Calculated properties

Formula, Space group, System, observed, Theory, Remark, Result
WReS₄, -, 2D form, -, MS2, doubtful: the cell may not be fully relaxed, average DOS within approximately ±0.2 eV of the Fermi level 0.562 states/eV per atom
rh-In₂O₃, -, +0.5% equibiaxial strain in (101̄0), -, DFT-PBE, doubtful, directional harmonic mean hole mass ⟨1/m_h*⟩⁻¹ 1.647 m_0
Co₃V₂Si₄, "P3̄m1, #164", -, -, DFT (LDA), doubtful: it includes the strain energy of another functional's geometry, formation energy from the elements -0.42 eV atom⁻¹
L10 CoPt, P4/mmm, -, "ordered moment = 1.7 μB (for Co, on a powder)", MS2, -, average DOS within approximately ±0.2 eV of the Fermi level 0.717 states/eV per atom; Fermi-surface average of v_F 5.015 10⁵ m/s; DOS spin polarization near E_F -43.39 %; max. atomic spin moment m_s 1.991 Bohr magnetons
Mn2AlB2 MAB phase, Cmmm, +1% uniaxial strain along [100], unstrained Mn2AlB2 (Cmmm): volume = 9.35 Å³/atom (diffraction), DFT-PBE, -, atomic volume 9.1 Å³ per atom
NbWMo2S8, Imm2, +0.5% biaxial strain in the (010) plane, -, PBE+D3(BJ), -, average DOS within approximately ±0.4 eV of the Fermi level 0.228 states/eV per atom; elastic strain energy 0.754 meV/atom; average in-plane stress (tensile positive) 1.349 GPa
Ba₃HfPb₂O₉, "P4/mmm, #123", -, -, DFT-PBEsol, -, atomic volume 15.2 Å³ per atom
akimotoite (MgSiO₃), -, -, "MgSiO3 (enstatite, Pbca): band gap = 8.8 eV (300 K, normal-incidence specular reflectance)", HSE06@PBE, -, theoretical minimum direct band gap 8.227 eV